Calculated properties

We ran PBE on orthorhombic TiSiO$_4$ (Cmmm, No. 65) and found that its directional harmonic mean hole mass ⟨1/m$_h$*⟩⁻¹ is 1.914 m_e.
We ran PBEsol on stannite-type Cu$_2$ZnSnS$_4$ and found that its D$_{calc}$ is 4.679 g cm⁻³, its avg. NN distance r$_{NN}$ is 2.305 Å, its cell parameter a is 5.379 Å, its length of lattice vector c is 10.78 Å and its shortest Sn nearest-neighbor distance is 2.443 Å. As measured, it has a density of 4.567 g/cm³ (kesterite, powder, X-ray density, X-ray diffraction) and a = 5.433, c = 10.837 Å (powder X-ray diffraction).
When trigonal Cs$_4$Au$_6$S$_5$ (P31m, No. 157) (at 2 GPa) is calculated with PBEsol, the effective mass of electrons is 0.59 m_e.
When Cu3TaSe4 (P-43m) is calculated with PBEsol, the lowest ω$_{opt}$(Γ) (< 0 if imaginary) is 71.03 cm^-1, the average high-frequency dielectric constant is 7.426, the static refractive index n(0) averaged over directions is 2.725 and the birefringence (n$_e$ − n$_o$) is 0.000.